crystal; symmetry; system; functional; mean atomic volume [A^3/atom]; measured
WTa₃N₄ (tungsten tantalum nitride); #164; -; PET-OMAD-S (machine-learned potential); 10.5; -
Hf₅CN₄; #166; under biaxial strain of -3.6% in the (0001) plane; PBEsol; 11.1; -
Fe2HF; P-4m2; at 6 GPa; PBE; 9.2; -
intermetallic AgCd; #227; -; PBE; 19.0; AgCd (Pm-3m): volume 18.46 Å³/atom (diffraction)
HgCd2S2Se; Imm2; -; PBEsol; 26.1; -
Nb₄C₃N; #221; -; PBE; 11.1; -
Cu2CoSn; Fm-3m; at 4 GPa; PBEsol; 12.9; -
Mg6CuSn; Amm2; +1% biaxial strain in the (001) plane; CHGNet 0.3.0 (machine-learned potential); 21.4; -
Ba₂AlNbO₆ (barium aluminum niobate); #123; -; MACE-MPA-0 (machine-learned potential); 13.4; -
ordered Ga₀.₆₂₅Al₀.₃₇₅Se; #156; -; PET-OMat-S+D3(BJ) (machine-learned potential); 24.5; -
4H-germanium carbide; -; -; PBEsol; 11.9; -
eskolaite (chromic oxide); -; -0.75% [0001] uniaxial strain; PBEsol; 9.3; unstrained Cr2O3 (R-3c): volume 9.64 Å³/atom (diffraction)
ordered MoReS₂.₅Se₁.₅; #8; -; PBE+D3(BJ); 17.9; -
InGaZnO₄ (indium gallium zinc oxide); #160; under biaxial strain of +2% in the (0001) plane; PBE; 12.4; -
Ta3VO10; Pm; -; PBEsol; 11.7; -
ordered ZnS₀.₅Se₀.₅; #156; -; Stillinger-Weber (force field); 21.4; -
ordered GaP₀.₅As₀.₅; #156; -; SevenNet-l3i5 (machine-learned potential); 22.2; -
SnCS4; C2/m; -; PBEsol; 23.3; -
In4N3As; P3m1; -; PBE; 19.1; -
NaAlSi (sodium aluminum silicide); #129; under biaxial strain of -1% in the (110) plane; PBE; 20.7; unstrained NaAlSi (P4/nmm): volume 21.03 Å³/atom (diffraction)
Cu₂SnS₃ (dicopper tin trisulfide); #8; -1% [100] uniaxial strain; r2SCAN; 20.0; unstrained Cu2SnS3 (Cc): volume 20.06 Å³/atom (293 K, diffraction)
TaNbO₅ (tantalum niobium oxide); #11; -; MACE-MPA-0 (machine-learned potential); 14.5; -
zinc-blende aluminium phosphide; -; under biaxial strain of -1.6% in the (001) plane; PBEsol+D3(BJ); 19.7; -
bixbyite gadolinium(III) oxide; -; -; rigid-ion Morse (force field); 15.8; volume 15.80 Å³/atom (293 K, diffraction)